crystal, space group, case, functional, result, experiment
chalcopyrite copper aluminium disulphide, No. 122, "Mo-for-Al substitution (Mo_{Al}), sublattice concentration 1/8", r²SCAN, "a 5.293 angstrom; cell parameter along the c axis 10.55 angstrom; doped-site bond distance d_avg, averaged over the 4 nearest neighbours 2.334 angstrom; atomic volume change ΔΩ/Ω_0 0.589 %", -
rhombohedral Li5Tl2, No. 166, -, r²SCAN, a 4.666 angstrom; cell parameter along the c axis 20.36 angstrom, "a = 4.716, c = 20.399 Å (diffraction)"
monoclinic Lu2AlNbO7, No. 8, -, HSE06, a 6.644 angstrom; lattice parameter b 9.215 angstrom; cell parameter along the c axis 5.199 angstrom, -
rhombohedral SnS2 (stannic sulfide), No. 166, -, r2SCAN+rVV10, a 3.662 angstrom; cell parameter along the c axis 53.67 angstrom, "a = 3.64, c = 53 Å (rhombohedral R-3m)"
monoclinic Bi2SO6, No. 15, "vanadium-for-S substitution, sublattice concentration 1/4", r²SCAN, "a 13.97 angstrom; lattice parameter b 4.346 angstrom; cell parameter along the c axis 8.228 angstrom; doped-site bond distance d_avg, averaged over the 4 nearest neighbours 1.704 angstrom; atomic volume change ΔΩ/Ω_0 1.263 %", -
triclinic BaBS3, No. 1, -, HSE06, a 4.450 angstrom; lattice parameter b 6.728 angstrom; cell parameter along the c axis 9.450 angstrom, -
fluorite-type PtSn2, -, "Cu-for-Pt substitution (Cu_{Pt}), sublattice concentration 1/8", r²SCAN, "a 6.476 angstrom; doped-site bond distance d_avg, averaged over the 8 nearest neighbours 2.778 angstrom; atomic volume change ΔΩ/Ω_0 -0.211 %", -
monoclinic Ba3Au4In2, No. 12, -, r²SCAN, a 12.49 angstrom; lattice parameter b 4.812 angstrom; cell parameter along the c axis 9.662 angstrom; density 8.931 g cm⁻³; avg. NN distance r_NN 3.005 angstrom; conventional unit-cell parameter β 113.8 deg, -